DFT results

| Compound | Symmetry | System | lab value | Theory | Remark | Result |
|---|---|---|---|---|---|---|
| SrZnO₂ | R3̄m, No. 166 | (101̄0) in-plane biaxial strain of +2% | SrZnO2 (Pnma): band gap 3.95 eV (nanostructure, optical absorption edge) | DSH | - | computed energy band gap 5.2 eV |
| MgAg₂HfSe₄ | I4̄, No. 82 | - | - | GGA-PBEsol | - | lowest optical phonon frequency at Γ (imaginary shown as negative) 19.77 cm^-1 |
| MgMnCoPt | F4̄3m, No. 216 | - | - | r2SCAN meta-GGA | - | computed energy band gap 0.0 eV |
| BaLiZnAl | R3m, No. 160 | - | - | r2SCAN meta-GGA | - | volume 26 Å^3/atom |
| Hf₃Ru₄Zn | R3̄m, No. 166 | - | - | r2SCAN meta-GGA | - | volume 16 Å^3/atom |
| Nb₂C | P3̄m1, No. 164 | +3.6% shear, axes [11̄00] and [112̄0] | unstrained NbC0.5 (alloy, orthorhombic): band gap 0 eV (a metal, no gap) | r²SCAN+rVV10 | - | computed energy band gap 0.0 eV |
| CoAu2NiIn | P3m1 | - | - | GGA-PBEsol | - | density 12.43 g/cm^3; average nearest-neighbour interatomic distance 2.548 Å; a 4.247 Å; lattice constant c 5.357 Å; ⟨d⟩ from the Ni site to its 8 NNs 2.748 Å |
| ordered Mn₂CoSn₀.₅Si₀.₅ | P4̄m2, No. 115 | - | - | r2SCAN meta-GGA | doubtful: it includes the strain energy of another functional's geometry | formation enthalpy 0.0 eV per atom |
| MnP-type PdSi | Pnma | +2.25% uniaxial strain along [010], other dimensions held | - | r2SCAN meta-GGA | - | average DOS within approximately ±0.2 eV of the Fermi level 0.228 states/eV per atom; strain-induced change in total energy 4.688 meV atom⁻¹; uniaxial stress (+ tensile, − compressive) 4.431 GPa |
| LiNbIrGa | F4̄3m, No. 216 | - | - | r2SCAN meta-GGA | - | elastic constant C44 129.1 GPa; VRH Poisson's ratio 0.292; longitudinal sound velocity v_l (polycrystalline) 5.386 km/s; isotropic aggregate V_S 2.917 km/s; elastic-constant Debye temperature T_D 398.5 K |
| InGeP | P6₃mc, No. 186 | - | - | RPA@r²SCAN | - | formation enthalpy 0.1 eV per atom |
| MgMn5Te6 | P3m1 | - | - | GGA-PBEsol | - | maximum spin magnetic moment on a single atom 4.210 μB |
| RbCr₅S₈ | C2/m, No. 12 | (001) in-plane biaxial strain of +1.5% | - | PET-OMat-S (machine-learned potential) | - | strain-induced change in total energy 3.390 meV atom⁻¹; average in-plane stress (tensile positive) 1.857 GPa |
| rock-salt NpN | - | - | saturation moment per atom 0.7 μB (NaCl type) | r2SCAN meta-GGA | - | magnetization M 1.8 Bohr magnetons per atom |
| RePtS₂Se₂ | Pm, No. 6 | - | - | r²SCAN+D3(BJ) | - | average DOS within approximately ±0.2 eV of the Fermi level 0.528 states/eV per atom |
| Lu₂Ir₅B₄ | Fmmm, No. 69 | - | - | r²SCAN+SOC | - | volume 13 Å^3/atom |
| Zr₅Cd₂C₃ | R3̄m, No. 166 | - | - | r2SCAN meta-GGA | - | volume 17 Å^3/atom |
| ordered Ba₁.₅Sr₁.₅Sn₀.₅Ge₁.₅Pb | C2, No. 5 | - | - | r2SCAN meta-GGA | - | average DOS within approximately ±0.4 eV of the Fermi level 0.369 states/eV per atom; arithmetic mean of the Voigt and Reuss shear moduli 21.42 GPa; polycrystalline Young's modulus (Hill) 52.79 GPa; VRH Poisson's ratio 0.233; longitudinal sound velocity v_l (polycrystalline) 3.300 km/s; isotropic aggregate V_S 1.948 km/s |
| CsNaMnH₆ | F4̄3m, No. 216 | - | - | GGA-PBEsol | without LO-TO splitting | top zone-centre optical mode 1699 cm^-1 |
| MnFeCo₂Pb₂ | Pmc2₁, No. 26 | at the lattice parameters of MnFeCo₂Ge₂ | - | r2SCAN meta-GGA | - | average DOS within approximately ±0.4 eV of the Fermi level 0.534 states/eV per atom; DOS spin polarization near E_F -26.76 %; maximum spin magnetic moment on a single atom 3.054 μB |
| ordered Ta₁.₅Nb₀.₅O₅ | Cm, No. 8 | - | - | GLLB-SC | doubtful | effective mass of electrons 0.60 m0 |
| KScRu₂O₆ | P4/mmm, No. 123 | - | - | GGA-PBEsol | - | average DOS within approximately ±0.2 eV of the Fermi level 0.578 states/eV per atom |
| CdO | Pm3̄m, No. 221 | - | - | GGA-PBEsol | - | average DOS within approximately ±0.2 eV of the Fermi level 0.318 states/eV per atom; average Fermi velocity 1.541 10⁵ m/s |
| Mn2RuGa | P4/mmm | - | Mn2RuGa (C1b, F-43m): saturation moment per atom 0.1 μB (cubic film) | TM | - | magnetization M 0.0 Bohr magnetons per atom |
| HfNi6Ge6 | P6/mmm | - | - | MACE-MPA-0 (machine-learned potential) | - | volume 14 Å^3/atom |
| PuMn₂ | P6₃/mmc, No. 194 | - | PuMn2 (Fd-3m): volume 16.14 Å³/atom (diffraction) | GGA-PBEsol | - | volume 14 Å^3/atom |
| Rh₄NiCu₅ | P3m1, No. 156 | - | - | r2SCAN meta-GGA | - | magnetization M 0.1 Bohr magnetons per atom |
| La₂NiAl₄Ge₂ | I4/mmm, No. 139 | (100) in-plane biaxial strain of +2.4% | - | HSE06 hybrid DFT | - | average DOS within approximately ±0.2 eV of the Fermi level 0.355 states/eV per atom |
| Zr3TiC2In2 | P3m1 | - | - | r2SCAN meta-GGA | - | average DOS within approximately ±0.2 eV of the Fermi level 0.271 states/eV per atom; arithmetic mean of the Voigt and Reuss shear moduli 92.13 GPa; polycrystalline Young's modulus (Hill) 222.7 GPa; elastic constant C11 269.6 GPa; elastic constant C12 63.76 GPa; elastic constant C13 60.83 GPa |
| CoCd | P6/mmm | spins parallel | - | BLYP | - | computed energy band gap 0.0 eV |
| La₂Ni₃MnSn₄ | P4̄m2, No. 115 | - | - | r2SCAN meta-GGA | not the ground state | formation enthalpy -0.6 eV per atom |
| Cr2RhPt | Cmmm | on the lattice of V2RhPt | - | MACE-MPA-0 (machine-learned potential) | - | arithmetic mean of the Voigt and Reuss shear moduli 120.4 GPa; polycrystalline Young's modulus (Hill) 287.7 GPa; VRH Poisson's ratio 0.195; longitudinal sound velocity v_l (polycrystalline) 5.156 km/s; isotropic aggregate V_S 3.175 km/s; elastic-constant Debye temperature T_D 433.1 K |